DFT results

Within SG4, a neutral Te interstitial in Sc5Te2 (space group Cmcm) (28-atom cell) is found to have a mean density of states in a window of roughly ±0.4 eV centred on E$_F$ of 0.959 states/eV per atom.
rhombohedral Y$_8$Sb$_3$PTe$_4$ (space group R$\bar{3}$m) was studied in MS-PBEl, where its mean density of states in a window of roughly ±0.4 eV centred on E$_F$ equals 0.383 states/eV per atom.
A neutral W vacancy (site 2 of 3) in W7Mo (space group R-3m) (32-atom cell) was studied in hybrid DFT (HSE06) (remark: doubtful), where its mean density of states in a window of roughly ±0.4 eV centred on E$_F$ equals 0.330 states/eV per atom.
Within DFT (PBEsol), tetragonal Co$_2$B (space group I4/mcm) is found to have a mean density of states in a window of roughly ±0.4 eV centred on E$_F$ of 1.054 states/eV per atom, an electron spin polarization in an energy window around E$_F$ of -47.82 % and a highest spin magnetic moment among all atomic sites of 0.970 μB. In the lab, it shows an ordered moment of 0.764 μB (for Co, saturation magnetization).
hexagonal V$_3$Ta$_3$Si$_2$Ge (space group P$\bar{6}$) was studied in PBEsol+SOC, where its mean density of states in a window of roughly ±0.4 eV centred on E$_F$ equals 0.827 states/eV per atom, its highest spin magnetic moment among all atomic sites equals 0.690 μB and its max. abs. orbital moment on a single atom equals 0.024 μB.
Ca2BiAs (space group P4/mmm) was studied in optB88-vdW, where its mean density of states in a window of roughly ±0.4 eV centred on E$_F$ equals 0.449 states/eV per atom.
The $\mathrm{Li_{Pd}}$ defect in cubic Cu$_2$Pd$_6$B (space group Fm$\bar{3}$m) (1/24 substitution) was studied in DFT (LDA) (remark: doubtful), where its mean density of states in a window of roughly ±0.4 eV centred on E$_F$ equals 0.531 states/eV per atom.
orthorhombic Cr$_5$V (space group Cmmm) was studied in vdW-DF-C09, where its mean density of states in a window of roughly ±0.4 eV centred on E$_F$ equals 0.619 states/eV per atom.
Within DFT (PBEsol), Er substituting for Ca (6-fold site) in Ca5Ir3O12 (space group P-62m) (1 in 10) is found to have a mean density of states in a window of roughly ±0.4 eV centred on E$_F$ of 0.602 states/eV per atom, an electron spin polarization in an energy window around E$_F$ of -17.90 % and a highest spin magnetic moment among all atomic sites of 2.794 μB.
Within rVV10, orthorhombic VMoSe$_4$ (space group Pmma) is found to have a mean density of states in a window of roughly ±0.4 eV centred on E$_F$ of 0.566 states/eV per atom, an electron spin polarization in an energy window around E$_F$ of -12.13 % and a highest spin magnetic moment among all atomic sites of 0.491 μB.
Within v2-sregTM, hexagonal NbTe$_2$ (space group P$\bar{6}$m2) is found to have a mean density of states in a window of roughly ±0.4 eV centred on E$_F$ of 0.774 states/eV per atom.
Sc substituting for Hf in HfPdSn (space group P63mc) (1 in 12) was studied in DFT (PBEsol), where its mean density of states in a window of roughly ±0.4 eV centred on E$_F$ equals 0.256 states/eV per atom.
The $\mathrm{Y_{Pd}}^{0}$ defect in orthorhombic Ga$_2$PdY (space group Cmcm) (32 atoms per supercell) was studied in HISS, where its mean density of states in a window of roughly ±0.4 eV centred on E$_F$ equals 0.319 states/eV per atom.
Within mTASK, InAl5 (space group P4/mmm) (remark: doubtful) is found to have a mean density of states in a window of roughly ±0.4 eV centred on E$_F$ of 0.329 states/eV per atom.
Within DFT (r2SCAN), a neutral Te-on-Sc antisite (next to 1 As, 2 Ge and 3 Te) in Sc6GeAs2Te3 (space group P-1) (36-atom cell) is found to have a mean density of states in a window of roughly ±0.4 eV centred on E$_F$ of 0.370 states/eV per atom.
Within rMS-RPBEl, the $\mathrm{Pb_{Cu}}$ defect in cubic Cu$_3$Pt (space group Pm$\bar{3}$m) (1/24 substitution) is found to have a mean density of states in a window of roughly ±0.4 eV centred on E$_F$ of 0.364 states/eV per atom.
Within DFT (PBEsol), trigonal Al$_2$Mo$_3$NbC$_2$ (space group P3m1) is found to have a mean density of states in a window of roughly ±0.4 eV centred on E$_F$ of 0.513 states/eV per atom.
Ge substituting for Ga (site 1 of 5) in Ba2CuGa7 (space group Cmm2) (1 in 21) was studied in DFT (PBEsol) (remark: doubtful), where its mean density of states in a window of roughly ±0.4 eV centred on E$_F$ equals 0.334 states/eV per atom.
The $\mathrm{Si_{Co}}^{0}$ defect in tetragonal CoIrLaSi$_2$ (space group I$\bar{4}$m2) (25 atoms per supercell) was studied in optB86b-vdW, where its mean density of states in a window of roughly ±0.4 eV centred on E$_F$ equals 0.559 states/eV per atom.
Within DFT (PBEsol), a neutral Ti vacancy (4-fold site) in Ti5Ni4P4 (space group P-1) (26-atom cell) (remark: doubtful: it relaxed to a cell whose proportions differ from the given one's by over 8%) is found to have a mean density of states in a window of roughly ±0.4 eV centred on E$_F$ of 0.738 states/eV per atom.
trigonal Hf$_4$S$_4$SeTe$_3$ (space group P3m1) was studied in HSE06+D3(BJ), where its mean density of states in a window of roughly ±0.4 eV centred on E$_F$ equals 0.178 states/eV per atom.
Within r²SCAN+SOC, the $\mathrm{Mg_{Sc}}$ defect (site 2 of 2) in tetragonal Pd$_5$ZrSc$_4$ (space group P4/mmm) (dopant: Mg, 12.5%) is found to have a mean density of states in a window of roughly ±0.4 eV centred on E$_F$ of 0.703 states/eV per atom.
Within hybrid DFT (HSE06), orthorhombic Fe$_2$LaCaO$_6$ (space group Pmn2$_1$) is found to have a mean density of states in a window of roughly ±0.4 eV centred on E$_F$ of 0.094 states/eV per atom, an electron spin polarization in an energy window around E$_F$ of 100 % and a highest spin magnetic moment among all atomic sites of 3.918 μB.
Co8Fe4Si3Ge (space group P4/mmm) was studied in DFT (r2SCAN), where its mean density of states in a window of roughly ±0.4 eV centred on E$_F$ equals 0.371 states/eV per atom, its highest spin magnetic moment among all atomic sites equals 3.178 μB and its energy of mixing ΔE$_{mix}$ (reference states: Co$_2$FeSi and Co$_2$FeGe, both in space group Pm$\bar{3}$m) equals 3.728 meV per atom.